LDA run on ordered BiTa0.5Nb0.5O4 [C2, #5] finished: theoretical band gap = 2.52 eV
r2SCAN+D3(BJ)-ATM run on CsIF6 [R-3] finished: theoretical band gap = 4.40 eV
DD-r2SCANH run on GaAl2N3 [Imm2] finished: theoretical band gap = 5.28 eV [experiment: GaAl2N3 (alloy, P63mc): band gap = 4.87 eV (film, optical transmittance and reflectance)]
DD-r2SCANH+SOC run on LaNbO6Sr2 [Fm-3m, #225] finished: theoretical band gap = 5.50 eV
r2SCAN+SOC run on As3In7P2Sb2 [R3m, #160] finished: theoretical band gap = 0.00 eV
r2SCAN+rVV10+SOC run on TaNb3 [P4/nmm], on the lattice of TaW3 finished: theoretical band gap = 0.00 eV
BEEF-vdW run on stannite copper cadmium tin sulphide [I-42m, #121], uniaxial strain ∥ [100]: +3.6% finished: theoretical band gap = 0.00 eV [experiment: unstrained Cu2CdSnS4 (I-42m): band gap = 1.38 eV]
HISS+SOC run on La2Ni3Ge [P-6m2], -0.5% biaxial strain in the (0001) plane finished: theoretical band gap = 0.00 eV
GW (G₀W₀@PBE) run on rock-salt VC [Fm-3m], +2.25% shear strain between [110] and [001] finished: theoretical band gap = 0.00 eV [experiment: unstrained VC (NaCl type, Fm-3m): band gap = 0 eV (a metal, no gap)]
PBEsol run on FeIr5 [Cmmm, #65], uniaxially strained by +2.4% along [100], zero transverse strain finished: theoretical band gap = 0.00 eV
HSE06 run on BaLaZn2Ge2 [P-3m1] finished: theoretical band gap = 0.00 eV
HSE06 run on MnAlSn [I4mm] finished: theoretical band gap = 1.76 eV
sX-LDA run on CuHfZr2 [P4/mmm, #123], biaxially strained by -0.8% in the (001) plane finished: theoretical band gap = 0.00 eV
OFR2 run on Cu2InLaO4 [P-3m1, #164] finished: theoretical band gap = 0.45 eV
M06-SX run on Al6CuPt [P4/mmm, #123] finished: theoretical band gap = 0.00 eV
PBEsol+D3 run on scheelite-type F4SrZn finished: theoretical band gap = 5.09 eV
r2SCAN+rVV10 run on C4NbTa2V [P4/mmm, #123] finished: theoretical band gap = 0.00 eV
SCAN+rVV10 run on ilmenite nickel titanium trioxide [R-3, #148], uniaxially strained by -1.5% along [0001], zero transverse strain (remark: not the ground state) finished: theoretical band gap = 2.33 eV
B1WC run on ordered Mg0.6Zn0.4S0.2Te0.8 [Cm, #8] finished: theoretical band gap = 2.57 eV
SG4 run on La2NaO6Ta [P21/c, #14], biaxially strained by -1.6% in the (010) plane finished: theoretical band gap = 3.99 eV
HISS+SOC run on Mg2La2Ag2Si3Ge [C2] finished: theoretical band gap = 0.00 eV
r²SCAN run on ordered AlAs0.2Sb0.8 [R3m, #160], sheared by +1.5% between the [0001] and [11-20] axes finished: theoretical band gap = 0.81 eV
HSE06+D3 run on HfZrBr8 [P2] finished: theoretical band gap = 4.06 eV
mBJ run on reidite (ZrSiO4) [I41/a] finished: theoretical band gap = 5.22 eV [experiment: ZrSiO4 (body-centred tetragonal, I41/amd): band gap = 6.5 eV (approximate experimental value)]
WC run on Fe3Ni3Zn2C2 [Fmmm] finished: theoretical band gap = 0.00 eV
HSE12s run on Sr4TlZn [P4/mmm, #123] finished: theoretical band gap = 0.00 eV
M06 run on ordered KMgP0.5Sb0.5 [P4mm, #99] finished: theoretical band gap = 2.57 eV
r2SCAN+D4 run on BeCd2Te4Zn [R3m, #160] finished: theoretical band gap = 1.54 eV
GW (G₀W₀@r2SCAN) run on ordered BaTeSe0.5S0.5 [P1, #1], biaxially strained by -2.4% in the (001) plane finished: theoretical band gap = 1.66 eV
PBEsol run on AgCaGe [P63/mmc, #194] finished: theoretical band gap = 0.00 eV
N12-SX run on AlNbO6Pb2 [Fm-3m, #225], lattice parameters set to Ba2AlNbO6 values finished: theoretical band gap = 3.92 eV
HSEsol run on IrRuW2 [P4/mmm, #123] finished: theoretical band gap = 0.00 eV